Calculated properties

| Formula | Symmetry | Case | Functional | Remark | Result | experiment |
|---|---|---|---|---|---|---|
| Na4P3Br3 | Imm2 | - | GGA-PBE | - | calculated smallest direct gap 1.737 eV | - |
| Ni3Cu5 | P2/m | -1.5% biaxial strain in the (010) plane | GGA-PBE | - | lattice constant a 4.327 Å; lattice constant b 2.568 Å; lattice constant c 8.280 Å; density 9.051 g/cm³; mean distance to the nearest neighbour 2.488 Å; shortest distance from Ni to its first shell of neighbours 2.479 Å | - |
| rock-salt AgF | Fm-3m | - | PBEsol+D3(BJ) | - | volume 14.1 Å³/atom | volume 14.89 Å³/atom (diffraction) |
| Cs₂FI | R3̄m, no. 166 | - | r2SCAN+D3(BJ) | doubtful: it includes the strain energy of another functional's geometry | energy of formation -2.36 eV/atom | - |
| Li2LaGa | Fm-3m | - | GGA-PBE | - | mean Fermi velocity 3.571 10⁵ m/s; shear modulus (Hill average) 23.34 GPa; Young's modulus (Hill average) 58.85 GPa; elastic constant C11 74.63 GPa; elastic constant C12 24.14 GPa; elastic constant C44 22.16 GPa | - |
| HfNbCN | P4/mmm, no. 123 | - | GGA-PBEsol | - | elastic Debye temperature 625.3 K | - |
| YHfCoNi | Pmc2₁, no. 26 | - | GGA-PBE | - | lattice constant a 4.225 Å; lattice constant b 5.139 Å; lattice constant c 6.567 Å; density 8.968 g/cm³; mean distance to the nearest neighbour 2.613 Å; shortest distance from Ni to its first shell of neighbours 2.563 Å | - |
| Cs₂AuInCl₆ | Pmn2₁, no. 31 | at 2 GPa | PET-OMat-S (machine-learned potential) | - | volume 29.2 Å³/atom | - |
| PtAuAg₂Zn₄ | Pmmm, no. 47 | - | GGA-PBE | - | energy of formation -0.23 eV/atom | - |
| TaVC | P3m1, no. 156 | - | PET-OMat-S (machine-learned potential) | - | volume 12.5 Å³/atom | - |
| ScGaN2 | P4/mmm | - | LDA | - | volume 10.3 Å³/atom | - |
| Mg₂SiSe₆S | - | sheet | GLLB-SC | - | hole mass (harmonic mean over directions) 0.564 m_e | - |
| TiHfCN | P4/mmm, no. 123 | (001)-plane biaxial strain: +1.5% | r²SCAN | - | volume 11.2 Å³/atom | - |
| PbMg₂N₂ | P3̄m1, no. 164 | - | r²SCAN | - | lowest optical phonon at the zone centre (negative if imaginary) 54.74 cm⁻¹ | - |
| cubic perovskite calcium ruthenium trioxide | - | - | GGA-PBE | - | spin polarisation near the Fermi level -3.47 %; largest spin moment on one atom 1.284 μB | - |
| 3C-SiC | F-43m | +1% biaxial strain in the (111) plane | r²SCAN | - | calculated band gap 1.69 eV | unstrained SiC (F-43m): band gap 2.3 eV |
| Hf₂Ta₃C₅ | C2/m, no. 12 | keeping the Ti₂Ta₃C₅ lattice | LDA (VWN) | - | density of states within about 0.2 eV of the Fermi level 0.257 states/eV per atom | - |
| Ga₃AlO₆ | R3, no. 146 | - | GFN1-xTB (tight binding) | - | volume 10.3 Å³/atom | - |
| In₄P₃As | Cm, no. 8 | (010)-plane biaxial strain: -1% | GGA-PBEsol | - | longest distance from In to its first shell of neighbours 2.611 Å; strain normal to the (010) plane 0.738 % | - |
| titanium orthosilicate | Cmmm, no. 65 | +1.5% [001] uniaxial strain | rigid-ion Morse (force field) | - | volume 9.4 Å³/atom | - |
| Cu3Au-type MnPt₃ | - | - | GGA-PBEsol | - | density of states within about 0.2 eV of the Fermi level 0.801 states/eV per atom; mean Fermi velocity 3.953 10⁵ m/s; spin polarisation near the Fermi level 28.94 %; shear modulus (Hill average) 104.4 GPa; Young's modulus (Hill average) 275.0 GPa; elastic constant C11 350.5 GPa | - |
| V₂InC | P6₃/mmc, no. 194 | (0001)-plane biaxial strain: -1.5% | vdW-DF | - | density of states within about 0.2 eV of the Fermi level 0.636 states/eV per atom | - |
| Co₇PtPd₆ | P4/mmm, no. 123 | - | GGA-PBEsol | - | density 11.58 g/cm³; mean distance to the nearest neighbour 2.614 Å; lattice constant a 2.639 Å; lattice constant c 25.66 Å; mean distance from the Co site to its 12 nearest neighbours 2.623 Å | - |
| indium(II) sulfide | - | sheet, uniaxial ΔL/L0 = -0.75% along the in-plane direction orthogonal to a shortest lattice vector | GGA-PBE | doubtful | hole mass (harmonic mean over directions) 3.839 m_e | - |
| TiCu | R3̄m, no. 166 | - | EAM (force field) | doubtful: it relaxed to a cell whose proportions differ from the given one's by over 8% | volume 15.0 Å³/atom | TiCu (P4/mmm): volume 14.08 Å³/atom (diffraction) |
| SnWO₅ | Pm, no. 6 | -1.2% [001] uniaxial strain | GGA-PBE | doubtful | mean electron mass 0.55 m_e | - |
| Mg₂WB₆ | P6/mmm, no. 191 | - | PET-OMat-S (machine-learned potential) | - | bulk modulus 193 GPa | - |
| Cs₂Al₂Br₃Cl₃ | Fmm2, no. 42 | - | GGA-PBEsol | - | mean electron mass 0.34 m_e | - |
| Al₃PAs₂ | P6₃mc, no. 186 | - | PET-OMat-S+D3(BJ) (machine-learned potential) | - | lowest optical phonon at the zone centre (negative if imaginary) 45.55 cm⁻¹ | - |
| AlGaP₂ | P4̄m2, no. 115 | - | GGA-PBE | - | static permittivity 11.7 | - |
| TiZnGa₂ | P4/mmm, no. 123 | +1.5% [001] uniaxial strain | LDA | - | density of states within about 0.2 eV of the Fermi level 0.311 states/eV per atom; mean Fermi velocity 6.271 10⁵ m/s | - |
| W₂MoSi₆ | C222, no. 21 | (001)-plane biaxial strain: +2% | CHGNet 0.3.0 (machine-learned potential) | without LO-TO splitting | top optical phonon 348 cm-1 | - |